r2SCAN run on GeMo (space group P4/nmm) (remark: without LO-TO splitting) finished: highest Γ-point phonon frequency = 250 cm⁻¹
r2SCAN run on Pt6CdAg3 (space group Pm) (remark: without LO-TO splitting) finished: highest Γ-point phonon frequency = 207 cm⁻¹
r2SCAN run on Ag₄O₃S₃ (space group P1), (100) in-plane biaxial strain of -1% (remark: without LO-TO splitting) finished: highest Γ-point phonon frequency = 525 cm⁻¹
PET-OMat-S (machine-learned potential) run on ZrRuTe (space group F-43m) (remark: without LO-TO splitting) finished: highest Γ-point phonon frequency = 204 cm⁻¹
PBEsol run on BeCu₂SnTe₄ (space group I-4) (remark: without LO-TO splitting) finished: highest Γ-point phonon frequency = 440 cm⁻¹
PBEsol run on SrAg2SiSSe3 (space group P1) (remark: without LO-TO splitting) finished: highest Γ-point phonon frequency = 486 cm⁻¹
PET-MAD-S 1.6 (machine-learned potential) run on CaF₆Na₂Zn (space group Fm-3m) (remark: without LO-TO splitting) finished: highest Γ-point phonon frequency = 542 cm⁻¹
HISS run on CSiTa₂ (space group Immm) (remark: without LO-TO splitting) finished: highest Γ-point phonon frequency = 790 cm⁻¹
PBEsol run on Ge₂HfNb₂Y (space group P4mm) (remark: without LO-TO splitting) finished: highest Γ-point phonon frequency = 274 cm⁻¹
PET-MAD-S 1.6 (machine-learned potential) run on Ga₃InN₃Sb (space group P3m1) (remark: without LO-TO splitting) finished: highest Γ-point phonon frequency = 676 cm⁻¹
BEEF-vdW run on CGaSc₂Zr (space group P4/mmm) (remark: without LO-TO splitting) finished: highest Γ-point phonon frequency = 569 cm⁻¹
MACE-MPA-0 (machine-learned potential) run on Ba3Ca3Bi2SbH3 (space group R32) (remark: without LO-TO splitting) finished: highest Γ-point phonon frequency = 731 cm⁻¹
r2SCAN run on AgAlO₂ (space group P6₃/mmc), (11-20) in-plane biaxial strain of -0.75% (remark: without LO-TO splitting) finished: highest Γ-point phonon frequency = 818 cm⁻¹ [experiment: unstrained AgAlO2 (3-layer polytype, R-3m): highest zone-centre phonon = 711 cm⁻¹ (powder, Raman)]
PET-OMat-S (machine-learned potential) run on ordered In₀.₅Al₀.₅P₀.₅Sb₀.₅ (space group R3m) (remark: without LO-TO splitting) finished: highest Γ-point phonon frequency = 333 cm⁻¹
PET-OMat-S (machine-learned potential) run on In₂S (space group Cmcm) (remark: without LO-TO splitting) finished: highest Γ-point phonon frequency = 137 cm⁻¹
HSE06 run on TlAlS2 (space group C2/c) (remark: doubtful: it relaxed to a cell whose proportions differ from the given one's by over 8%; without LO-TO splitting) finished: highest Γ-point phonon frequency = 509 cm⁻¹
SevenNet-l3i5 (machine-learned potential) run on H₄Li₂Pd (space group I4/mmm) (remark: without LO-TO splitting) finished: highest Γ-point phonon frequency = 1917 cm⁻¹
HSE06 run on anti-CdI2-type Ti2O (space group P-3m1), +4.5% shear strain between [11-20] and [1-100] (remark: without LO-TO splitting) finished: highest Γ-point phonon frequency = 515 cm⁻¹
PBEsol run on GaLiS₄Zn₂ (space group I-42m) (remark: without LO-TO splitting) finished: highest Γ-point phonon frequency = 406 cm⁻¹
r2SCAN+D3(BJ) run on Br₃ClSn (space group Cc), fixed PtClBr₃ cell (remark: without LO-TO splitting) finished: highest Γ-point phonon frequency = 353 cm⁻¹
HSE06 run on SnSi4Ge2C (space group Pm), +2% biaxial strain in the (001) plane, other dimensions held (remark: without LO-TO splitting) finished: highest Γ-point phonon frequency = 741 cm⁻¹
r2SCAN run on AlNi₆Zr (space group P4/mmm), under biaxial strain of +3% in the (110) plane, other dimensions fixed (remark: without LO-TO splitting) finished: highest Γ-point phonon frequency = 300 cm⁻¹
PBEsol run on In2AlGaAs2Sb2 (space group Pm) (remark: without LO-TO splitting) finished: highest Γ-point phonon frequency = 324 cm⁻¹
r2SCAN run on ordered CdSiP₀.₅Sb₀.₅As (space group C2), +2% [010] uniaxial strain (remark: without LO-TO splitting) finished: highest Γ-point phonon frequency = 446 cm⁻¹
r2SCAN run on CuHfIn (space group P6₃mc) (remark: without LO-TO splitting) finished: highest Γ-point phonon frequency = 213 cm⁻¹
B3LYP run on Au₂S₂SiTe₂Zn (space group C2) (remark: without LO-TO splitting) finished: highest Γ-point phonon frequency = 516 cm⁻¹
PET-MAD-S 1.6 (machine-learned potential) run on AlTa₂ (space group P6₃/mmc) (remark: without LO-TO splitting) finished: highest Γ-point phonon frequency = 385 cm⁻¹
PET-OMat-S (machine-learned potential) run on Ga₃NiPt₂Y₃ (space group P-62m) (remark: without LO-TO splitting) finished: highest Γ-point phonon frequency = 197 cm⁻¹
MACE-MPA-0 (machine-learned potential) run on Cr3N2 (space group R-3m), -1.6% uniaxial strain along [1-100] (remark: without LO-TO splitting) finished: highest Γ-point phonon frequency = 467 cm⁻¹
r2SCAN run on white tin (Sn), under biaxial strain of +1.6% in the (100) plane, other dimensions fixed (remark: without LO-TO splitting) finished: highest Γ-point phonon frequency = 118 cm⁻¹ [experiment: Sn (β-Sn, I41/amd): highest zone-centre phonon = 126.6 cm⁻¹ (Γ5 mode, zero-pressure value of fit to pressure data, Raman spectroscopy)]
r2SCAN run on InAl4P3As2 (space group Imm2), -3.6% biaxial strain in the (001) plane, other dimensions held (remark: without LO-TO splitting) finished: highest Γ-point phonon frequency = 490 cm⁻¹
MACE-MPA-0 (machine-learned potential) run on cubic spinel CdIn₂O₄, (111) in-plane biaxial strain of +1.2% (remark: without LO-TO splitting) finished: highest Γ-point phonon frequency = 559 cm⁻¹